{"formula": "Se2Te4W3", "sg": "No. 187", "xc": "LDA", "remark": "doubtful: it includes the strain energy of another functional's geometry", "formation energy per atom [eV/atom]": -0.1}
{"formula": "Co3Ti", "sg": "No. 225", "xc": "MACE-MPA-0 (machine-learned potential)", "formation energy per atom [eV/atom]": -0.1}
{"formula": "Au3CuIn2", "sg": "No. 156", "xc": "SevenNet-0 (machine-learned potential)", "remark": "doubtful: it relaxed to a cell whose proportions differ from the given one's by over 8%", "formation energy per atom [eV/atom]": 0.0}
{"formula": "calcium pyroniobate", "sg": "No. 12", "xc": "r²SCAN", "formation energy per atom [eV/atom]": -3.2, "measured": "Ca2Nb2O7 (P21): formation enthalpy = -3346 kJ/mol (298.15 K)"}
{"formula": "H8TiAs2F6", "sg": "P-3m1", "xc": "r2SCAN+D3(BJ)", "formation energy per atom [eV/atom]": -1.4}
{"formula": "Mo6NbRu", "sg": "No. 123", "xc": "PET-OMat-S (machine-learned potential)", "formation energy per atom [eV/atom]": 0.0}
{"formula": "SnZrGe2O8", "sg": "P-42m", "xc": "HSE06", "remark": "doubtful: it includes the strain energy of another functional's geometry", "formation energy per atom [eV/atom]": -1.9}
{"formula": "AuCdS2Tl", "sg": "No. 13", "xc": "PET-MAD-S 1.6 (machine-learned potential)", "formation energy per atom [eV/atom]": -0.5}
{"formula": "CuW", "sg": "No. 51", "xc": "r²SCAN", "formation energy per atom [eV/atom]": 0.4}
{"formula": "BiKSe2", "sg": "No. 127", "xc": "SevenNet-0 (machine-learned potential)", "formation energy per atom [eV/atom]": -0.6}
{"formula": "BaAu2", "sg": "P6/mmm", "xc": "PET-OMAD-S (machine-learned potential)", "formation energy per atom [eV/atom]": -0.6}
{"formula": "MoSn3Te8", "sg": "No. 156", "xc": "LDA", "remark": "doubtful: it includes the strain energy of another functional's geometry", "formation energy per atom [eV/atom]": 0.0}